| compound | space group | system | lab value | theory | remark | c-axis length [Å] | average nearest-neighbor distance [Å] | shortest F–neighbor distance in the first coordination shell [Å] | first-shell F bond distance (max.) [Å] |
|---|---|---|---|---|---|---|---|---|---|
| F1 Hg1 | I4/mmm | under 1 GPa | F1 Hg1 (I4/mmm) at ambient pressure: a = 3.66, c = 10.9 Å (diffraction) | HSE06+D3 | doubtful: two programs disagree under rev-vdW-DF2 | 10.98 | 2.153 | 2.153 | 2.153 |